Compound	Space group	Case	Theory	Remark	Result	observed
CsI	Fm-3m	-	r²SCAN	-	a 7.798 Å; ρ_calc 3.639 g/cm^3; average nearest-neighbor distance ⟨d_NN⟩ 3.899 Å; shortest nearest-neighbor distance 3.899 Å	a = 7.66 Å (β, rock-salt); CsI (CsCl type, Pm-3m): density = 4.51 g/cm³
trigonal SnSi7C4Ge4	#156	-	GGA-PBEsol	-	a 3.529 Å; length of lattice vector c 23.71 Å	-
α-WC	-	F(C), under -1.5% of biaxial strain in the (0001) plane, 1 in 18	GGA-PBEsol	-	a 2.858 Å; length of lattice vector c 2.865 Å; average of the 6 shortest interatomic distances from the doping site 2.259 Å; relative variation of the volume per atom 0.631 %	-
Ga2Al4PAs5	Cm	Sb substituting for As (site 1 of 5), 1 in 15	GGA-PBEsol	-	a 14.85 Å; unit cell dimension b 3.997 Å; length of lattice vector c 9.546 Å; average of the 4 shortest interatomic distances from the doping site 2.592 Å; relative variation of the volume per atom 1.429 %	-
hexagonal Mo3TlTe3	#176	-	GGA-PBE	-	a 9.745 Å; length of lattice vector c 4.609 Å; ρ_calc 7.665 g/cm^3; average nearest-neighbor distance ⟨d_NN⟩ 2.877 Å; shortest nearest-neighbor distance 2.656 Å	a = 9.44, c = 4.59 Å
orthorhombic BaCl2	#62	-	GGA-PBEsol	-	a 7.773 Å; unit cell dimension b 4.682 Å; length of lattice vector c 9.359 Å; ρ_calc 4.061 g/cm^3; average nearest-neighbor distance ⟨d_NN⟩ 3.087 Å; shortest nearest-neighbor distance 3.036 Å	a = 7.878, b = 4.736, c = 9.436 Å (polycrystal, 295 K, X-ray diffraction, on the paper's own axes), density = 3.856 g/cm³ (listed as specific gravity)
Cd5Se2Te3	Cm	Sb substituting for Te (site 1 of 3), 1 in 9	GGA-PBE	-	a 7.853 Å; unit cell dimension b 4.537 Å; length of lattice vector c 18.83 Å; average of the 4 shortest interatomic distances from the doping site 2.781 Å; relative variation of the volume per atom -0.145 %	-
Janus SnSSe	#156	-	PBE+D3(BJ)	-	a 3.754 Å; length of lattice vector c 5.908 Å; ρ_calc 5.291 g/cm^3; average nearest-neighbor distance ⟨d_NN⟩ 2.643 Å; average bond length from Sn to its 6 closest atoms 2.657 Å	-
rock-salt AgCl	Fm-3m	S substituting for Cl, 25% S	GGA-PBE	-	a 5.500 Å; average of the 6 shortest interatomic distances from the doping site 2.750 Å; relative variation of the volume per atom -5.524 %	-
GeSi4C	Imm2	-	GGA-PBEsol	-	a 3.583 Å; unit cell dimension b 3.650 Å; length of lattice vector c 15.55 Å	-
tetragonal GaAl3P2Sb2	#115	Sn(P), 1 in 8	GGA-PBE	-	a 4.163 Å; length of lattice vector c 11.86 Å; average of the 4 shortest interatomic distances from the doping site 2.632 Å; relative variation of the volume per atom 2.322 %	-
Ta2VC3	Immm	-	GGA-PBEsol	-	a 3.079 Å; unit cell dimension b 4.362 Å; length of lattice vector c 9.213 Å; ρ_calc 12.05 g/cm^3; average nearest-neighbor distance ⟨d_NN⟩ 2.154 Å; shortest nearest-neighbor distance 2.142 Å	-
rhombohedral GaAl3As4	#160	-	DFT-LDA	-	a 3.983 Å; length of lattice vector c 38.97 Å	-
rhombohedral ZnSnO3	#161	Bi(Sn), 1 in 8	GGA-PBE	-	a 5.382 Å; length of lattice vector c 14.33 Å; average of the 6 shortest interatomic distances from the doping site 2.236 Å; relative variation of the volume per atom 1.968 %	-
monoclinic SnSi3	#11	-	GGA-PBEsol	-	a 6.642 Å; unit cell dimension b 3.902 Å; length of lattice vector c 7.076 Å; ρ_calc 3.676 g/cm^3; average nearest-neighbor distance ⟨d_NN⟩ 2.415 Å; conventional unit cell angle β 90.25 °	-
hexagonal CaCuP	#194	Cd(Cu), 1 in 8	r²SCAN	-	a 4.040 Å; length of lattice vector c 8.043 Å; average of the 3 shortest interatomic distances from the doping site 2.473 Å; relative variation of the volume per atom 3.135 %	-
monoclinic GaAl4As5	#8	-	GGA-PBE	-	a 7.027 Å; unit cell dimension b 4.057 Å; length of lattice vector c 16.72 Å	-
Si5C4Ge	I-4	In substituting for Si (4-fold site), 1 in 20	GGA-PBE	-	a 7.331 Å; length of lattice vector c 4.661 Å; average of the 4 shortest interatomic distances from the doping site 2.228 Å; relative variation of the volume per atom 2.410 %	-
trigonal Ge3Si2C3	#156	-	GGA-PBE	-	a 3.297 Å; length of lattice vector c 11.78 Å	-
Cr3P	I-4	-	GGA-PBE	doubtful	a 9.089 Å; length of lattice vector c 4.490 Å	a = 9.189, c = 4.559 Å (D0_e)
TaWMoP3	Amm2	-	GGA-PBEsol	-	a 3.214 Å; unit cell dimension b 3.237 Å; length of lattice vector c 16.88 Å	-
InAlAsSb	Pmm2	-	GGA-PBEsol	-	a 4.340 Å; unit cell dimension b 4.297 Å; length of lattice vector c 6.113 Å; ρ_calc 4.930 g/cm^3; average nearest-neighbor distance ⟨d_NN⟩ 2.584 Å; average bond length from In to its 4 closest atoms 2.714 Å	-
monoclinic SnGe3Si2N8	#6	-	GGA-PBEsol	-	a 7.973 Å; unit cell dimension b 3.074 Å; length of lattice vector c 8.077 Å	-
BP	-	O(P) in a sheet, 1 in 16	r²SCAN	-	a 3.157 Å; vertical distance between the top and bottom atoms 0.000 Å; average of the 3 shortest interatomic distances from the doping site 1.571 Å; change in the in-plane area per atom -2.675 %	-